Within PBE0, ordered Ga0.75Al0.25As (No. 156) (under uniaxial strain of +3.6% in the [0001] direction) is found to have a theoretical VBM–CBM gap of 1.73 eV. As measured, Ga0.75Al0.25As (alloy, F-43m) has a band gap of 1.81 eV (film, 300 K, direct, reflectivity).

Within GGA-PBE, the cesium copper chloride CsCu2Cl3 (No. 63) ((001) biaxial strain, ε_∥ = +4.5%, ε_⊥ = 0) is found to have a theoretical VBM–CBM gap of 1.69 eV. Experimentally, CsCu2Cl3 (Cmcm) has an optical gap of 4.33 eV (film, 90 K, optical absorption).

cubic rhenium(VI) oxide (No. 221) (under uniaxial strain of +1% in the [001] direction) was studied in r²SCAN (remark: without LO-TO splitting), where its highest-frequency Γ mode without LO–TO splitting equals 686 cm⁻¹.

L12 Ni3Pt (Pm-3m) was studied in r²SCAN, where its V/N equals 11.9 Å³ per atom.

CuPt-ordered InP0.5As0.5 was studied in GGA-PBE (remark: doubtful: so small a gap may close between the k-points), where its theoretical VBM–CBM gap equals 0.08 eV.

the Ag-Cu-In compound AgCuIn4 (No. 97) was studied in MACE-MPA-0 (machine-learned potential), where its V/N equals 21.8 Å³ per atom.

VW3MoC4N (No. 8) was studied in DFT-LDA, where its density of electronic states g(E) within roughly 0.2 eV on either side of the Fermi level equals 0.177 states/eV per atom.

Fe3C (Pnma) (-2.4% biaxial strain in the (001) plane) was studied in GGA-PBEsol, where its unit-cell parameter a equals 4.832 angstrom, its lattice constant b equals 6.508 angstrom, its c equals 4.496 angstrom, its ρ_calc equals 8.436 g/cm3, its average distance from each atom to its closest neighbor equals 1.944 angstrom and its smallest first-neighbour distance of iron equals 1.932 angstrom. Experiment gives Fe3C (Pnma) a = 5.084, b = 6.757, c = 4.518 Å (320 K, diffraction, on the paper's own axes). Experiment gives unstrained Fe3C (cementite, Pnma) a density of 7.694 g/cm³.

Within PBE+D3, ordered In0.5Ga0.5Se (No. 186) (remark: without LO-TO splitting) is found to have a highest-frequency Γ mode without LO–TO splitting of 278 cm⁻¹.

the platinum palladium germanide Pt4Pd2Ge3 (No. 38) was studied in optB88-vdW, where its density of electronic states g(E) within roughly 0.2 eV on either side of the Fermi level equals 0.268 states/eV per atom.

Within GGA-PBEsol, gamma-copper monobromide (under uniaxial strain of +1.6% in the [110] direction) is found to have a ρ_calc of 5.440 g/cm3, an average distance from each atom to its closest neighbor of 2.422 angstrom, a smallest first-neighbour distance of copper of 2.422 angstrom, a maximum first-shell Cu–neighbour separation r_max of 2.424 angstrom and a mean lateral strain ε_lat of -0.622 %. Measurements on unstrained CuBr (sphalerite, F-43m) find a density of 5.06 g/cm³.

ordered Ge0.25Si0.75O2 (No. 150) (P321-ordered, unlike-pair fraction 50%) was studied in r²SCAN, where its ρ_calc equals 2.441 g/cm3, its average distance from each atom to its closest neighbor equals 1.618 angstrom, its unit-cell parameter a equals 5.064 angstrom and its c equals 17.45 angstrom.

Within PET-OMAD-S (machine-learned potential), the tantalum niobium phosphide Ta2NbP3 (No. 187) is found to have a single-crystal elastic constant C44 of 183.4 GPa.

Al2Pt (Fm-3m) (on the lattice of Al2Cu) was studied in PET-OMat-S (machine-learned potential), where its bulk elastic modulus equals 181 GPa.

Within RPBE, SnGeSi2O8 (No. 47) is found to have an average electron effective mass of 0.26 m0.

Within r²SCAN, the barium hafnium zirconium oxide Ba3HfZr2O9 (No. 65) is found to have an average electron effective mass of 0.52 m0.

bismuth monotelluride (No. 194) was studied in DFT-LDA (remark: doubtful: it includes the strain energy of another functional's geometry), where its ΔE_f equals 0.18 eV atom⁻¹. In the lab, BiTe (P-3m1) shows a formation enthalpy of -34 kJ/mol (298 K, EMF of concentration cells).

the yttrium cobalt fluoride YCo2F8 (No. 121) was studied in r²SCAN, where its net magnetization equals 0.00 Bohr magnetons per atom.

Within GGA-PBEsol, RuSb4 (P-1) is found to have a V/N of 25.2 Å³ per atom.

the rubidium vanadium sulfide Rb4VS4 (No. 215) (biaxial ε_∥ = -2%, (110) plane) was studied in GGA-PBE, where its V/N equals 32.8 Å³ per atom.

Within GGA-PBEsol, Na4Fe4PAs3 (No. 25) is found to have a theoretical VBM–CBM gap of 0.00 eV.

Within GGA-PBE, a 2D sheet of molybdenum(IV) selenide (-3% in-plane biaxial strain) is found to have an ionization potential of 5.18 eV.

Within r²SCAN, the zinc gallium aluminum oxide ZnGaAlO4 (No. 74) (biaxial ε_∥ = +3%, (100) plane) is found to have a maximum first-shell O–neighbour separation r_max of 2.037 angstrom and a lattice strain perpendicular to the (100) planes of -1.862 %.

ordered Mg0.75Cd0.25O (No. 221) (biaxial ε_∥ = -1.5%, (111) plane) was studied in HSE, where its theoretical VBM–CBM gap equals 2.67 eV.